compound  symmetry  system  method  remark  result  expt.
Mg₃AgSb₃  No. 4  -  r²SCAN+rVV10  -  volume 27 Å³/atom  -
AgTaSb2S6  P21/c  -  r²SCAN+rVV10  -  magnetic moment 0.0 μB/atom  -
Cd₂Sc₂O₅  No. 55  -  DFT (r2SCAN)  -  volume 12 Å³/atom  -
VMnFeGa  No. 216  -  DFT (r2SCAN)  -  magnetic moment 1.1 μB/atom  VMnFeGa (alloy, disordered L2_1-type Heusler, Fe/Mn mixed 50:50, Fm-3m): saturation moment per atom 0.23 μB (5 K, isothermal magnetization)
RuRe2O6  Pbcn  double counting: fixed, bands: r2scan, kelvin: 600  r²SCAN+DMFT at 600 K with a fixed double counting, paramagnetic  -  paramagnet's gap by DMFT 0.0 eV; mass enhancement by DMFT 1.23; electronic heat capacity coefficient γ by DMFT, per formula unit 12.3 mJ/(mol K²); paramagnet's largest lasting local moment along one axis by DMFT 0.26 μB; largest instantaneous local moment along one axis by DMFT 1.39 μB  -
Si₃B₃P₃H₁₆  No. 24  -  DFT (r2SCAN)  -  volume 42 Å³/atom  -
T′-La₂CuO₄(105) slab  No. 139  -  DFT (r2SCAN)  may be polar  surface energy 1.0 J/m2  -
ZrWN₂  No. 62  -  DFT (r2SCAN)  -  magnetic moment 0.0 μB/atom  -
KNaNdTaO₅  No. 129  -  r²SCANh  4f levels left out  computed band gap 4.8 eV  -
MgBeH₄  No. 63  -  hybrid DFT (HSE06)  -  computed least direct gap 4.65 eV  -
BaSO₄(112̄0) slab  No. 180  -  DFT (r2SCAN)  -  surface energy 0.3 J/m2  -
Mg₂WSe₅  No. 14  -  r²SCAN+rVV10  -  density 5.70 g/cm³; energy above competing phases 83 meV/atom; cohesive energy 4.08 eV/atom  -
TaPtTe3  C2/m  -  r²SCAN+rVV10  -  formation energy -0.4 eV/atom  -
MgZrAs2Se6  P-3m1  -  r²SCAN+rVV10  -  volume 23 Å³/atom  -
TeSe₂(100) slab  No. 5  -  r²SCAN+rVV10  -  ionization potential 5.3 eV  -
Fe4O7  C2/c  -  r²SCAN+U  -  formation energy -1.4 eV/atom  -
MgSe  I-43d  -  hybrid DFT (HSE06)  -  computed band gap 3.0 eV  MgSe (zincblende, F-43m): band gap 4.0 eV
Ta₂IrSi(110) slab  No. 86  -  DFT (r2SCAN)  -  surface energy 2.3 J/m2  -
CsCeCl₃  No. 62  -  a test of r²SCAN+U's magnetic order (no splitting calculated)  not an altermagnet  mean altermagnetic splitting in HSE06 0.000 eV  -
La₂Co₄Cu₅Ag  No. 65  -  DFT (r2SCAN)  -  shear modulus 41 GPa; Young's modulus 109 GPa  -
Bi₂Se₃  No. 58  -  r²SCAN+rVV10  -  density 7.63 g/cm³; energy above competing phases 78 meV/atom; cohesive energy 3.00 eV/atom  Bi2Se3 (R-3m): density 7.27 g/cm³ (solid at its melting point), cohesive energy 2.62 eV per atom (heats of formation)
Cs3Bi2Cu3S6  C2/m  -  DFT (r2SCAN)  -  magnetic moment 0.0 μB/atom  -
Cu3MgGeTc3O12  R3  -  r²SCAN+U  -  largest atomic moment 1.50 μB; magnetisation 0.00 T; lead of parallel spins over the best other order -153 meV per magnetic atom  -
Mg₃TiSe₅  No. 11  -  r²SCAN+rVV10  -  volume 21 Å³/atom  -